Si4C3Ge (Pm); DFT-PBEsol; length of lattice vector a: 5.406 Å; length of lattice vector b: 3.177 Å; cell parameter along the c axis: 5.799 Å
Nb4InC3 (P6_3/mmc); DFT-PBEsol; length of lattice vector a: 3.137 Å; cell parameter along the c axis: 24.71 Å
MnP-type PtSi, Sb_{Si} defect, 6.25% Sb; DFT-PBE; length of lattice vector a: 5.754 Å; length of lattice vector b: 3.650 Å; cell parameter along the c axis: 6.004 Å; average distance from the dopant site to its 8 nearest neighbors: 2.792 Å; ΔV/V (per-atom volumes): 2.574 %
half-Heusler ScPtSb, Zr_{Sc} defect, 1 in 16; DFT-r2SCAN; length of lattice vector a: 6.357 Å; average distance from the dopant site to its 4 nearest neighbors: 2.724 Å; ΔV/V (per-atom volumes): 0.202 %
ZrSnS4 (P2/m), P_{S} defect (next to 2 Sn and 1 Zr), 12.5% P; PBE+D3(BJ); length of lattice vector a: 5.473 Å; length of lattice vector b: 3.661 Å; cell parameter along the c axis: 6.539 Å; average distance from the dopant site to its 3 nearest neighbors: 2.622 Å; ΔV/V (per-atom volumes): -2.216 %
Ag2ClBr (P3m1), Zn substituting for Ag (next to 1 Br and 3 Cl), 1 in 18; DFT-PBEsol; length of lattice vector a: 4.245 Å; cell parameter along the c axis: 6.916 Å; average distance from the dopant site to its 4 nearest neighbors: 2.369 Å; ΔV/V (per-atom volumes): -0.516 %
Nb4AsP3 (Pmm2), Zr_{Nb} defect (site 3 of 4), under -2% of biaxial strain in the (001) plane ({001} on the underlying tetragonal axes), 12.5% Zr; DFT-PBEsol; length of lattice vector a: 3.271 Å; length of lattice vector b: 3.290 Å; cell parameter along the c axis: 11.81 Å; average distance from the dopant site to its 6 nearest neighbors: 2.582 Å; ΔV/V (per-atom volumes): 1.696 %
1T-SnSe2; PBE+D3(BJ); length of lattice vector a: 3.841 Å; cell parameter along the c axis: 6.005 Å; crystal density: 5.988 g/cm³; average nearest-neighbor distance: 2.732 Å; mean Se–neighbor distance (3 nearest neighbors): 2.732 Å [measured: a = 3.83 Å (CdI2-type layered, single crystal, HRTEM), density 6.01 g/cm³ (trigonal)]
Li3Zn2SbO6 (C2/m); DFT-PBE; length of lattice vector a: 5.320 Å; length of lattice vector b: 9.157 Å; cell parameter along the c axis: 5.260 Å
SrSnS3 (Pnma), Bi_{Sn} defect, 1 in 8; DFT-PBEsol; length of lattice vector a: 8.066 Å; length of lattice vector b: 3.904 Å; cell parameter along the c axis: 14.18 Å; average distance from the dopant site to its 6 nearest neighbors: 2.734 Å; ΔV/V (per-atom volumes): 0.822 %
ZrTa2C3 (P-3m1); DFT-PBEsol; length of lattice vector a: 3.186 Å; cell parameter along the c axis: 7.824 Å; crystal density: 11.81 g/cm³; average nearest-neighbor distance: 2.239 Å; separation of the closest pair of atoms: 2.222 Å
Al4SiO8 (C2/m), N_{O} defect (next to 4 Al), 6.25% N; DFT-PBE; length of lattice vector a: 12.08 Å; length of lattice vector b: 2.891 Å; cell parameter along the c axis: 9.174 Å; average distance from the dopant site to its 4 nearest neighbors: 2.014 Å; ΔV/V (per-atom volumes): 1.140 %
FeNi2 (P2/m); DFT-PBEsol; length of lattice vector a: 4.290 Å; length of lattice vector b: 2.468 Å; cell parameter along the c axis: 6.047 Å; crystal density: 8.986 g/cm³; average nearest-neighbor distance: 2.443 Å; lattice angle β of the conventional cell: 90.52 degrees [measured: FeNi2 (awaruite, Pm-3m): density 8.1 g/cm³ (natural mineral, specific gravity, minor Co, S and SiO2)]
rock-salt NaF (Fm-3m); DFT-r2SCAN; length of lattice vector a: 4.571 Å; crystal density: 2.919 g/cm³; average nearest-neighbor distance: 2.286 Å; separation of the closest pair of atoms: 2.286 Å [measured: a = 4.634 Å (powder, X-ray diffraction), density 2.79 g/cm³ (cubic, single crystal, 298 K)]
B1 AlN; DFT-PBEsol; length of lattice vector a: 4.045 Å; crystal density: 4.114 g/cm³; average nearest-neighbor distance: 2.022 Å; separation of the closest pair of atoms: 2.022 Å [measured: a = 4.043 Å (rock salt (B1)); AlN (hexagonal, P63mc): density 3.28 g/cm³]
Mg2Pd3O8 (P6_3mc), Ir_{Pd} defect, 1 in 6; DFT-PBEsol; length of lattice vector a: 6.074 Å; cell parameter along the c axis: 9.059 Å; average distance from the dopant site to its 6 nearest neighbors: 1.996 Å; ΔV/V (per-atom volumes): 0.701 %
CrFeAl2 (P4/mmm), Mo substituting for Cr, 1 in 8; DFT (LDA); length of lattice vector a: 2.838 Å; cell parameter along the c axis: 6.055 Å; average distance from the dopant site to its 14 nearest neighbors: 2.767 Å; ΔV/V (per-atom volumes): 0.936 %
Mg2AsI (P3m1), Au_{Mg} defect (3-fold site), under -0.75% of biaxial strain in the (0001) plane (on the ordered crystal's own axes), 1 in 18; DFT-PBEsol; length of lattice vector a: 4.390 Å; cell parameter along the c axis: 7.407 Å; average distance from the dopant site to its 3 nearest neighbors: 2.523 Å; ΔV/V (per-atom volumes): -0.073 %
Hf8Al3Ge (P422), Ga_{Al} defect (site 2 of 3), 1 in 6; DFT-PBEsol; length of lattice vector a: 6.665 Å; cell parameter along the c axis: 5.240 Å; average distance from the dopant site to its 10 nearest neighbors: 2.786 Å; ΔV/V (per-atom volumes): -0.351 %
BAl5N6 (R3); DFT-PBE; length of lattice vector a: 5.269 Å; cell parameter along the c axis: 14.62 Å
Tl2VCS (P-6m2); DFT-PBEsol; length of lattice vector a: 3.465 Å; cell parameter along the c axis: 9.315 Å; crystal density: 8.634 g/cm³; average nearest-neighbor distance: 2.451 Å; separation of the closest pair of atoms: 2.001 Å
SnSi3 (R3m); DFT-r2SCAN; length of lattice vector a: 4.044 Å; cell parameter along the c axis: 19.91 Å
LiRuN (P63mc), under +1.6% of biaxial strain in the (0001) plane (on the ordered crystal's own axes); DFT-PBEsol; length of lattice vector a: 3.212 Å; cell parameter along the c axis: 8.440 Å
LiMg2 (P-3m1); DFT-PBEsol; length of lattice vector a: 3.148 Å; cell parameter along the c axis: 15.14 Å; crystal density: 1.420 g/cm³; average nearest-neighbor distance: 3.080 Å; separation of the closest pair of atoms: 3.039 Å